BiCdP (C2) was studied in PET-MAD-S 1.6 (machine-learned potential), where its bulk modulus K equals 33 GPa.
GeSi6Sn3 (R3m) was studied in DFT (PBEsol), where its bulk modulus K equals 67 GPa.
Within PET-MAD-S 1.6 (machine-learned potential), AuLiZr2 (P4/mmm) (remark: doubtful: it relaxed to a cell whose proportions differ from the given one's by over 8%) is found to have a bulk modulus K of 109 GPa.
CrRuTiZr (P4mm) was studied in MACE-MPA-0 (machine-learned potential), where its bulk modulus K equals 143 GPa.
HfMoN3Zr (P63mc) was studied in PET-OMat-S (machine-learned potential), where its bulk modulus K equals 260 GPa.
BaGa3Zn (I-4m2) was studied in DFT (PBEsol), where its bulk modulus K equals 55 GPa.
Within MACE-MPA-0 (machine-learned potential), Ni6Ge2Si (P-6) is found to have a bulk modulus K of 182 GPa.
Cu3Mg2Ni (R-3m) was studied in hybrid DFT (HSE06), where its bulk modulus K equals 96 GPa.
NaIn3As2Te2 (P-4m2) was studied in PET-OMat-S (machine-learned potential), where its bulk modulus K equals 31 GPa.
Within PBEsol0+SOC, AgLiO4ThTl2 (Cm) is found to have a bulk modulus K of 36 GPa.
Within PET-OMat-S (machine-learned potential), Cl2F2KTi (P4/mmm) is found to have a bulk modulus K of 45 GPa.
Within PET-MAD-S 1.6 (machine-learned potential), Al2As2BP (P3m1) is found to have a bulk modulus K of 83 GPa.
GeMnRhTi (F-43m) was studied in DFT (PBEsol), where its bulk modulus K equals 227 GPa.
Within DFT (r2SCAN), B4GaP4Sb (I-4) is found to have a bulk modulus K of 135 GPa.
RuV2 (P-3m1) was studied in DFT (PBEsol), where its bulk modulus K equals 257 GPa.
Sr2Au3Sn (R-3m) was studied in PET-OMat-S (machine-learned potential), where its bulk modulus K equals 51 GPa.
Mo4S3Se7Sn (P3m1) was studied in rVV10, where its bulk modulus K equals 45 GPa.
Within DFT (r2SCAN), I5Li3Rb2 (C2/m) is found to have a bulk modulus K of 13 GPa.
yttrium vanadate (YVO4) (P4/nbm) was studied in PET-OMAD-S (machine-learned potential), where its bulk modulus K equals 148 GPa. In experiments on YVO4 (I41/amd), the bulk modulus is 138 GPa.
Within PET-OMAD-S (machine-learned potential), α-elemental boron (at 10 gigapascals) is found to have a bulk modulus K of 224 GPa. In experiments on B (alpha-B, rhombohedral, R-3m), the bulk modulus is 224 GPa (single crystal, single-crystal XRD under pressure).
Within DFT (PBEsol), Pt3B2 (R-3c) is found to have a bulk modulus K of 270 GPa.
RuSiZr (Pnma) was studied in DFT (r2SCAN), where its bulk modulus K equals 193 GPa.
Cu2P4Sr (I4/mmm) was studied in DFT (PBEsol), where its bulk modulus K equals 90 GPa.
Within PET-MAD-S 1.6 (machine-learned potential), W8Hg (I4/mmm) is found to have a bulk modulus K of 240 GPa.
Within DFT (PBEsol), AuHfMoZr (P4mm) is found to have a bulk modulus K of 159 GPa.
CaPd3Sc2 (P4/mmm) was studied in SevenNet-l3i5 (machine-learned potential), where its bulk modulus K equals 83 GPa.
Within PET-MAD-S 1.6 (machine-learned potential), CdHgMgTe4Zn (Pm) is found to have a bulk modulus K of 40 GPa.
Within DFT (PBEsol), Au5In (P-62m) is found to have a bulk modulus K of 153 GPa.
Within MACE-MPA-0 (machine-learned potential), Cs2RbTlPd2S4 (Cm) is found to have a bulk modulus K of 22 GPa.
Within DFT (PBEsol), Cd4HgS6Zn (P3m1) is found to have a bulk modulus K of 63 GPa.
AgCu6Ir (P4/mmm) was studied in DFT (PBEsol), where its bulk modulus K equals 179 GPa.
Within DFT-LDA, InO2Y (P63/mmc) is found to have a bulk modulus K of 120 GPa.